First-principles data

| formula | symmetry | system | functional | remark | result | measured |
|---|---|---|---|---|---|---|
| Mg-Ru-In compound Mg$_2$RuIn | P6$_3$/mmc, #194 | Cd substitutional on In (Cd$_{In}$), 1 in 8 | DFT-PBEsol | - | energy of substitution 0.56 eV | - |
| Ir-Ni compound Ir$_3$Ni | I4/mmm, #139 | (100) slab, 5.6 Å film | DFT (r2SCAN) | - | ⟨d$_{NN}$⟩ 2.578 angstrom; slab thickness d between the centres of the outermost atoms 3.614 angstrom; minimum atomic pair distance r$_{min}$ 2.567 angstrom | - |
| Ba2ZnAl2 | C2/m | Hg substituting for Zn, 1 in 7 | BEEF-vdW | - | D(E) averaged from about 0.4 eV below to about 0.4 eV above E$_F$ 0.766 states/eV per atom | - |
| Ba2Cu2Cr2TeS5 | Pm | - | hybrid DFT (HSE06) | - | magnetic moment 0.50 Bohr magnetons per atom | - |
| Ti-Cu-Al compound TiCuAl$_6$ | Cmmm, #65 | - | DFT (LDA) | - | D(E) averaged from about 0.4 eV below to about 0.4 eV above E$_F$ 0.366 states/eV per atom | - |
| Cu$_2$ZnSnO$_4$ (copper zinc tin oxide) | C2/m, #12 | Al substitutional on Zn (Al$_{Zn}$), 1 in 4 | DFT-PBEsol | - | energy of substitution -2.92 eV | - |
| Cs$_4$AsI | R$\bar{3}$m, #166 | neutral As vacancy defect (Vac$_{As}$), 24-atom cell | DFT-PBEsol | - | D(E) averaged from about 0.4 eV below to about 0.4 eV above E$_F$ 0.636 states/eV per atom | - |
| tetragonal cerium dicarbide | I4/mmm, #139 | - | DFT (LDA) | doubtful: the average over energy may be far from the value at the Fermi level itself, and can even change the other way | D(E) averaged from about 0.2 eV below to about 0.2 eV above E$_F$ 1.868 states/eV per atom | - |
| LiGaSi (lithium gallium silicide) | F$\bar{4}$3m, #216 | - | DFT (LDA) | - | average volume per atom 15.8 A^3/atom | volume = 18.83 Å³/atom (diffraction) |
| Y2CoNi3Si2Ge2 | I212121 | - | DFT-PBEsol | - | magnetic moment 0.05 Bohr magnetons per atom | - |
| Y-Cu-Al compound Y$_2$CuAl$_7$ | P4mm, #99 | neutral Al antisite on the Y site (Al$_{Y}$) (next to 16 Al), 30-atom cell | DFT (r2SCAN) | - | average outward relaxation of the first-neighbor shell around the defect 0.000 angstrom; largest displacement of a host atom 0.128 angstrom | - |
| RuCd2C6N6 | P-31m | - | RS-DDH | - | calculated largest energy gap near the Fermi level 4.971 eV; calculated gap between the highest occupied and lowest unoccupied levels 4.971 eV | - |